Simulation summary

When (NO2)IrF6 (Cmmm, orthorhombic) is calculated with r2SCAN+rVV10, the magnetic moment is 0.00 μB per atom.
We ran r2SCAN+U+rVV10 on MnBrF (P21/m, monoclinic) and found that its electron m* at 13° relative to the c axis is 0.45 mₑ and its electron effective mass perpendicular to that direction is 0.41 mₑ.
When Nb12WSn3 (Pmmm, orthorhombic) is calculated with DFT (r2SCAN), the electric field gradient (EFG) Vzz at tungsten nuclei is -4.74 ×10²¹ V/m² and the asymmetry parameter of the electric field gradient at W is 0.00.
When LiBiMo2O8 (I-4) is calculated with DFT (r2SCAN), the electric field gradient (EFG) Vzz at lithium nuclei is -0.029 ×10²¹ V/m², the asymmetry parameter of the electric field gradient at Li is 0.00, the Li quadrupolar coupling constant CQ (absolute value) is 0.028 MHz, the Li NQR frequency ν_NQR (highest line) is 0.014 MHz, the electric field gradient (EFG) Vzz at bismuth nuclei is -1.95 ×10²¹ V/m² and the asymmetry parameter of the electric field gradient at Bi is 0.00.
We ran r2SCAN with spin–orbit coupling on BaBiO2(NO3) (Cm, monoclinic) and found that its valence-band spin splitting is 0.00 meV, its spin-orbit-induced spin splitting in the conduction band is 4 meV and its spin-splitting parameter α of the conduction band is 0.07 eV Å.
When Mg2CrPd9 (P4/mmm, tetragonal) is calculated with DFT (r2SCAN), the elastic shear modulus is 49.2 GPa, the tensile modulus is 133 GPa, the transverse contraction ratio is 0.35, the calculated density is 9.74 g/cm³, the bulk modulus is 151 GPa and the AU is 1.3.
When K2PtAs2Se6 (P-3, trigonal) is calculated with r2SCAN+rVV10, the density of states effective mass for electrons is 2.8 mₑ, the effective density of states at the conduction band edge at 300 K is 1.2e+20 cm^-3, the energy separation between the two lowest conduction bands is 0.60 eV, the effective mass of holes is 1.7 mₑ, the DOS effective mass m*_DOS (holes) is 3.3 mₑ and the effective density of states at the valence band edge at 300 K is 1.5e+20 cm^-3.
We ran r2SCAN+rVV10 on La6As3PS2 (C2/m, monoclinic) and found that its volume-specific absorption cross-section σ_abs/V of a small sphere in H₂O (400–700 nm) is 9.7 μm²/μm³ and its volume-specific absorption cross-section σ_abs/V of a small sphere in H₂O (700–1350 nm) is 15 μm²/μm³.
When HfZn2Ga (P4/mmm, tetragonal) is calculated with DFT (r2SCAN), the occupation n_4p per Ga atom is 2.8 and the centroid of the occupied Ga 4p PDOS (EF = 0) is -3.32 eV.
When Y2ScInC (P4/mmm, tetragonal) is calculated with DFT (r2SCAN), the volume-specific absorption cross-section σ_abs/V of a small sphere in H₂O (400–700 nm) is 13 μm²/μm³ and the volume-specific absorption cross-section σ_abs/V of a small sphere in H₂O (700–1350 nm) is 4.2 μm²/μm³.
When CaNi4As2 (P42/mnm, tetragonal) is calculated with DFT (r2SCAN), the bandwidth of hyperbolic dispersion is 0.00 eV and the ⟨ε2^inter⟩ (800–2500 nm) is 41.
When FeOCl (Pmmn) is calculated with r2SCAN+U+rVV10, the bulk modulus B0 is 44 GPa. Experimentally, it has a bulk modulus of 45 GPa (FeOCl type, 6 K, XRD equation of state).
We ran DFT (r2SCAN) on Th2CoC (Cmcm, orthorhombic) and found that its Th–C nearest-neighbor distance is 2.59 Å and its shortest Co–Co distance is 2.67 Å.
We ran DFT (r2SCAN) on Rb2InAt6O18 (R-3, rhombohedral) and found that its total spin mag. moment incl. SO coupling is 0.99 μB per formula unit.
We ran DFT (r2SCAN) on Ca2Zn3AlGe4 (P-4m2, tetragonal) and found that its wavelength at the reflectance minimum is 700 nm and its reflectance R(λ_dip) is 47 %.
When La4Bi2N2Se (C2/m, monoclinic) is calculated with r2SCAN+rVV10, the occupation n_6p per Bi atom is 3.6, the centroid of the occupied Bi 6p PDOS (EF = 0) is -1.99 eV, the occupation n_2p per N atom is 3.8, the centroid of the occupied N 2p PDOS (EF = 0) is -2.56 eV, the occupation n_4p per Se atom is 4.5 and the centroid of the occupied Se 4p PDOS (EF = 0) is -3.78 eV.
When Cu2MgV2O8 (C2/m, monoclinic) is calculated with DFT (r2SCAN), the energy separation to the next valence band of the same spin is 0.13 eV.
When KNpTaO6 (Imma, orthorhombic) is calculated with r2SCAN shifted to the HSE06 gap, the E_onset (direct absorption, α = 1/μm) is 3.97 eV, the computed absorption onset relative to the band gap is 0.52 eV, the E_onset (direct absorption, α = 10/μm) is 4.18 eV, the α_direct at λ = 589 nm is 0.00 per μm and the ideal solar cell efficiency for a 0.5 μm thick absorber with direct absorption only is 0.1 %.
When Cs2TlAlF6 (Fm-3m) is calculated with DFT (r2SCAN), the occupation n_5p per Cs atom is 5.9, the band center ε_5p − E_VBM of occupied Cs states is -5.68 eV, the occupation n_6s per Tl atom is 1.8, the band center ε_6s − E_VBM of occupied Tl states is -1.57 eV, the occupation n_6p per Tl atom is 0.5 and the band center ε_6p − E_VBM of occupied Tl states is -3.83 eV.
We ran DFT (r2SCAN) on Ta2Ru5Ge (Pbam, orthorhombic) and found that its average QTAIM atomic volume of Ta is 12.2 Å³, its average QTAIM atomic volume of Ru is 15.8 Å³ and its average QTAIM atomic volume of Ge is 12.9 Å³.
When RbAgScCl5 (C2/c) is calculated with r2SCAN+rVV10, the hole effective mass mh* at 10° from the (100) normal is 2.0 mₑ, the hole effective mass along the b axis is 2.9 mₑ and the mh* (10° from c) is 4.0 mₑ.
We ran r2SCAN with spin–orbit coupling on HgBeS2 (Cm) and found that its valence-band spin splitting is 0.00 meV, its coefficient α of the SOC-induced valence-band spin splitting is 0.13 eV Å, its spin-orbit-induced spin splitting in the conduction band is 0.00 meV and its spin-splitting parameter α of the conduction band is 0.08 eV Å.
When HfGaSi (Cmcm, orthorhombic) is calculated with DFT (r2SCAN), the wavelength at the reflectance minimum is 650 nm and the reflectance R(λ_dip) is 45 %.
We ran DFT (r2SCAN) on Sr2AlO3Cl (P4/nmm, tetragonal) and found that its computed energy gap is 4.34 eV.